Computed values

Formula & Space group & Case & Method & Remark & Result & observed \\
\hline
(10$\bar{1}$0) wurtzite InN surface & P6$_{3}$mc, hexagonal & 12.3-Å-thick slab & HSE06 & - & calculated minimum direct energy gap 0.876 eV & bulk InN (P63mc): band gap 0.7 eV (approximate) \\
C54 TiGe2 & Fddd & (010) surface, 8.5 Å film & r2SCAN & - & electronic density of states near the Fermi level (within about 0.2 eV) 0.483 states/eV per atom & - \\
YAl$_{3}$In$_{2}$N$_{6}$ & P3m1, trigonal & O$_\text{N}$ defect (site 1 of 6), 1/24 substitution & HSEsol & doubtful & total spin magnetic moment of the cell 0.500 μB; maximum site-projected spin moment 0.033 μB & - \\
LaLuY$_{2}$O$_{6}$ & P3m1, trigonal & - & PBE & - & electron effective mass 1.67 m₀ & - \\
ordered Hf$_{0.5}$Zr$_{0.5}$Si & Pmn2$_{1}$, orthorhombic & - & PBEsol & - & unit-cell parameter a 3.766 Å; b-axis lattice constant 6.888 Å; unit-cell parameter c 5.240 Å & - \\
Nb$_{2}$CN & P$\bar{3}$m1, trigonal & neutral V$_\text{Nb}$ defect, cell size N$_{atoms}$ = 36 & PBEsol & - & electronic density of states near the Fermi level (within about 0.4 eV) 0.364 states/eV per atom & - \\
Sn$_{2}$CGe & P$\bar{4}$m2, tetragonal & neutral V$_\text{C}$ defect, relative to the pure elements, supercell of 32 atoms & PBE+D3(BJ) & doubtful: it includes the strain energy of another functional's geometry & formation energy E$_{f}$ -1.79 eV & - \\
ordered W$_{0.5}$Mo$_{0.5}$Al$_{5}$ & P312, trigonal & - & PET-MAD-S 1.6 (machine-learned potential) & - & formation energy per atom -0.22 eV atom⁻¹ & - \\
YTi$_{2}$Ga$_{4}$ & I4/mmm, tetragonal & - & PET-OMAD-S (machine-learned potential) & - & V/N 17.1 Å³/atom & volume 17.65 Å³/atom (diffraction) \\
(11$\bar{2}$0) CdSiCS surface & P3m1, trigonal & 6.7-Å-thick slab & AM05 & - & E$_{vac}$ − E$_{VBM}$ 4.59 eV & - \\
Ti$_{2}$IrPtSi$_{4}$ & Pm, monoclinic & - & PBE & - & unit-cell parameter a 4.677 Å; b-axis lattice constant 3.850 Å; unit-cell parameter c 6.505 Å; conventional unit-cell parameter β 91.16 deg & - \\
MgCd & - & (110) film, about 8 Å thick, with Ca for the outermost Cd & PBE & - & calculated E$_{g}$ 0.00 eV & - \\
(110) RuRhAl$_{2}$ surface & P4/mmm, tetragonal & 4.2-Å-thick slab & BLYP & - & electronic density of states near the Fermi level (within about 0.2 eV) 0.963 states/eV per atom & - \\
Hf2TiZrSe7Te & - & sheet & PBE & - & workfunction 5.10 eV & - \\
(110) CoNi$_{3}$B$_{2}$ surface & Fmm2, orthorhombic & 5.4-Å-thick slab & WC & doubtful: it includes the strain energy of another functional's geometry & surface energy 3.06 J/m^2 & - \\
(100) ordered In$_{0.8}$Al$_{0.2}$P$_{0.8}$Sb$_{0.2}$ surface & I$\bar{4}$, tetragonal & 4.7-Å-thick slab & PBEsol & - & mean nearest-neighbour distance 2.491 Å; slab thickness d between the centres of the outermost atoms 4.202 Å; shortest interatomic contact 2.177 Å & - \\
CrBr3 & R-3 & sheet, 2 layers & PBE & - & E$_{vac}$ − E$_{VBM}$ 6.19 eV & - \\
PtAu & R$\bar{3}$m, rhombohedral & neutral N$_\text{i}$ defect, Au-rich case, periodic cell with 32 atoms & PBE & doubtful: it includes the strain energy of another functional's geometry & formation energy E$_{f}$ 2.52 eV & - \\
(11$\bar{2}$0) wurtzite MgTe surface & - & 11.4-Å-thick slab & PBEsol & - & E$_{vac}$ − E$_{VBM}$ 5.89 eV & - \\
Mn$_{2}$Fe$_{3}$Ni$_{7}$ & Fmmm, orthorhombic & Ag$_\text{Ni}$ defect (next to 4 Fe, 4 Mn and 4 Ni), 14.3% Ag doping & r²SCAN+rVV10 & - & electronic density of states near the Fermi level (within about 0.4 eV) 0.642 states/eV per atom; DOS spin polarization near E$_{F}$ -56.33 %; total spin magnetic moment of the cell 21.17 μB; maximum site-projected spin moment 3.677 μB & - \\
MgGePb$_{2}$N$_{4}$ & I$\bar{4}$, tetragonal & - & LDA & - & electronic density of states near the Fermi level (within about 0.4 eV) 0.224 states/eV per atom & - \\
RuCuAl4 & R-3m & - & PET-MAD-S 1.6 (machine-learned potential) & - & V/N 16.4 Å³/atom & - \\
(11$\bar{2}$0) CoCu surface & R$\bar{3}$m, rhombohedral & 8.6-Å-thick slab & LDA & - & total magnetic moment per atom 0.78 μB/atom & - \\
WMo & Cmmm & (100) surface, 6.4 Å film & rev-vdW-DF2 & doubtful: it includes the strain energy of another functional's geometry & surface energy 3.90 J/m^2 & - \\